DFT results

[PBEsol] ordered Ga0.8In0.2As (I-4m2): single-crystal elastic constant C44 = 48.65 GPa, VRH Poisson's ratio = 0.255, Vickers hardness HV from an empirical formula = 5.813 GPa, polycrystalline longitudinal elastic wave velocity vl = 4.665 km/s, transverse acoustic velocity vT in polycrystalline form = 2.675 km/s, Debye temperature derived from elastic moduli = 307.9 K
[LDA] KRb2CsI4 (Cmmm): transverse acoustic velocity vT in polycrystalline form = 1.360 km/s, Debye temperature derived from elastic moduli = 128.4 K
[LDA] rock-salt VC: volume per atom = 8.5 Å³/atom; vs observed: volume = 9.14 Å³/atom (diffraction)
[PET-OMat-S (machine-learned potential)] Ga2AlLa3Ca3Si3 (C2) (remark: without LO-TO splitting): highest phonon wavenumber at q = 0 (without LO–TO splitting) = 321 cm-1